DFT results

(001) V₅Al₂ surface (C2/m), 13.2 Å thick by DFT-r2SCAN => theoretical band-gap energy 0.0 eV
MgSn₂O₃ (Pmmn), sheet, thickness of 2 layers by HSE06+D3 => theoretical band-gap energy 2.2 eV
(110) cubic magnesium peroxide surface, 6.8 Å thick by DFT-HSE06 => theoretical band-gap energy 4.3 eV; vs observed: MgO2 (Pa-3): optical gap 4.41 eV (nanostructure, UV-Vis absorption)
Hf₅MoN₆ (P-62m) by DFT-HSE06 => theoretical band-gap energy 0.0 eV